AuBiOTe (P4/nmm), in the AgBiOTe lattice by HSE06 → theoretical direct gap Eg,dir 0.710 eV
InGaAl4P6 (P3m1) by GLLB-SC → theoretical direct gap Eg,dir 2.462 eV
CaB2SiO6 (R-3) by TM (remark: doubtful) → hole effective mass (harmonic mean over directions) 2.739 m_0
Mn-Co-Pt-Ni compound MnCoPtNi (Pmmm) by MVS → average DOS within approximately ±0.2 eV of the Fermi level 0.905 states/eV per atom, Fermi velocity averaged over the Fermi surface 3.365 10⁵ m/s, spin polarization near EF -64.06 %, maximum site-projected spin moment 3.687 μB
Pd-Ni-Sn compound PdNiSn (P4_2/mmc) by PET-OMat-S (machine-learned potential) → G_Hill 28.38 GPa, isotropic Young's modulus in the Voigt–Reuss–Hill (VRH) scheme 78.71 GPa, stiffness matrix element C11 185.7 GPa, stiffness matrix element C12 38.67 GPa, stiffness matrix element C13 109.8 GPa, stiffness matrix element C33 187.1 GPa
Y2Zr2O7 (C2/m) by r2SCAN+rVV10 (remark: doubtful: it includes the strain energy of another functional's geometry) → E_form -3.8 eV atom⁻¹ [experiment: Y2Zr2O7 (Fm-3m): formation enthalpy -985.18 kcal/mol, or -3.8838 eV/atom (298 K)]
cadmium zinc sulfide (CdZn3S4) (R3m) by HSE06 → theoretical direct gap Eg,dir 2.689 eV [experiment: Cd0.25Zn0.75S (alloy, P63mc): band gap 3.2 eV (film, optical absorption)]
Cd2Zn2SSe3 (P3m1) by PBEsol → Debye temperature derived from elastic moduli 225.0 K
Ga2TeS (P6_3mc), pressure: 1 GPa by HSE06+D3 (remark: without LO-TO splitting) → highest phonon wavenumber at q = 0 (without LO–TO splitting) 322 cm-1
ScLuO3 (P-6m2) by PBEsol → hole effective mass (harmonic mean over directions) 1.941 m_0, G_Hill 60.24 GPa, isotropic Young's modulus in the Voigt–Reuss–Hill (VRH) scheme 157.5 GPa, stiffness matrix element C11 198.1 GPa, stiffness matrix element C12 110.1 GPa
nickel platinum silicide (NiPt3Si8) (Pm-3m) by vdW-DF2 → average DOS within approximately ±0.4 eV of the Fermi level 0.367 states/eV per atom
Hg2CuTi-type Ti2CoSi by LDA → minimum optical phonon frequency ω_min at the Γ point (imaginary modes negative) 199.2 cm-1